DFT results

GFN1-xTB (tight binding) gives In2Al4As4BiP (space group #156) (under an applied pressure of 1.5 GPa) an average volume per atom of 24.2 A^3/atom. DFT-LDA gives Ti2VCo3 (space group #156) (under an applied pressure of 6 GPa) an average volume per atom of 11.5 A^3/atom. r2SCAN meta-GGA gives BaPb3Al2Nb2O12 (space group #107) an average volume per atom of 12.4 A^3/atom. DFT (PBE) predicts that Sr2RuSnO6 (space group #123) (remark: doubtful: the cell isn't fully relaxed) has an average volume per atom of 13.4 A^3/atom. r2SCAN meta-GGA gives Na4Mg2SeS3 (space group #1) an average volume per atom of 25.3 A^3/atom. DFT (PBEsol) predicts that V3Re7 (space group #156) has an average volume per atom of 14.3 A^3/atom. DFT (PBEsol) gives Ta4CrC5 (space group #166) an average volume per atom of 10.5 A^3/atom. PET-OMat-S (machine-learned potential) gives Pt2Pd2GeSi3 (space group #6) an average volume per atom of 15.6 A^3/atom. MACE-MPA-0 (machine-learned potential) predicts that InAlP2 (space group #115) (uniaxial strain ε = -3% along [001]) has an average volume per atom of 23.3 A^3/atom. DFT (PBE) predicts that Tl3AsSe2S (space group Cm) (-0.8% uniaxial strain along [001]) has an average volume per atom of 31.0 A^3/atom. DFT (PBEsol) gives Mg2MoC2F (space group #187) an average volume per atom of 12.1 A^3/atom. r2SCAN+rVV10 predicts that LaAuAl3 (space group #107) (under an applied pressure of 1.5 GPa) has an average volume per atom of 20.3 A^3/atom. r2SCAN meta-GGA predicts that Y3AlN4 (space group #166) has an average volume per atom of 13.0 A^3/atom. r2SCAN meta-GGA gives In2GeSiO7 (space group #8) an average volume per atom of 12.5 A^3/atom. DFT (PBEsol) gives Pt4GeSi3 (space group #4) an average volume per atom of 15.2 A^3/atom. MACE-MPA-0 (machine-learned potential) predicts that GeTiO3 (space group Amm2) has an average volume per atom of 12.5 A^3/atom. DFT (PBE) gives ScAlO3 (space group R32) (-1.5% biaxial strain in the (10-10) plane) an average volume per atom of 10.1 A^3/atom. Measurements on unstrained ScAlO3 (Pnma) find a volume of 9.30 Å³/atom (diffraction). SevenNet-0 (machine-learned potential) predicts that IrAg3N (space group #221) has an average volume per atom of 15.5 A^3/atom. PET-MAD-S 1.6 (machine-learned potential) predicts that Sn2SiGeO8 (space group P1) (-1.6% biaxial strain in the (010) plane) has an average volume per atom of 17.6 A^3/atom. MACE-MPA-0 (machine-learned potential) gives Sc4TiN4P (space group #8) (ε_biax = -1.5% in the (100) plane) an average volume per atom of 12.0 A^3/atom. PBE+D3(BJ) gives PbSnAs2 (space group R3m) (+0.8% biaxial strain in the (0001) plane) an average volume per atom of 34.0 A^3/atom. SevenNet-l3i5 (machine-learned potential) predicts that Sc2AlN3 (space group P-3m1) has an average volume per atom of 10.5 A^3/atom. MACE-MPA-0 (machine-learned potential) predicts that FeCoO2 (space group #156) has an average volume per atom of 10.6 A^3/atom. SevenNet-l3i5 (machine-learned potential) gives TaPbSe2 (space group #187) (uniaxial strain ε = -3% along [11-20]) an average volume per atom of 24.3 A^3/atom. In experiments on unstrained TaPbSe2 (P-6m2), the volume is 23.96 Å³/atom (diffraction). SevenNet-l3i5 (machine-learned potential) predicts that Fe7Co (space group #229) has an average volume per atom of 11.7 A^3/atom. non-SCC DFTB (tight binding) gives α-quartz silicon(IV) oxide (space group #154) (uniaxial strain ε = +2.4% along [0001]) an average volume per atom of 12.6 A^3/atom. Measurements on unstrained SiO2 (P3121) find a volume of 12.62 Å³/atom (diffraction). revPBE gives chalcopyrite zinc tin diarsenide an average volume per atom of 27.8 A^3/atom. In experiments on it, the volume is 25.04 Å³/atom (diffraction). PET-MAD-S 1.6 (machine-learned potential) predicts that HfWCSi (space group R3m) (-0.8% biaxial strain in the (0001) plane) has an average volume per atom of 13.9 A^3/atom. PET-MAD-S 1.6 (machine-learned potential) gives B2 CoGa (space group #221) (uniaxial strain ε = -1.6% along [111]) an average volume per atom of 11.3 A^3/atom. Measurements on unstrained CoGa (Pm-3m) find a volume of 11.98 Å³/atom (diffraction). PBE+D3(BJ) predicts that NbMo2PtS8 (space group #187) has an average volume per atom of 17.9 A^3/atom. DFT (PBEsol) predicts that LiOsCa2O6 (space group #225) has an average volume per atom of 11.0 A^3/atom. PET-OMAD-S (machine-learned potential) predicts that InPS4 (space group #82) (uniaxial strain ε = -1.5% along [001]) has an average volume per atom of 24.0 A^3/atom. Experimentally, unstrained InPS4 (I-4) has a volume of 23.87 Å³/atom (diffraction).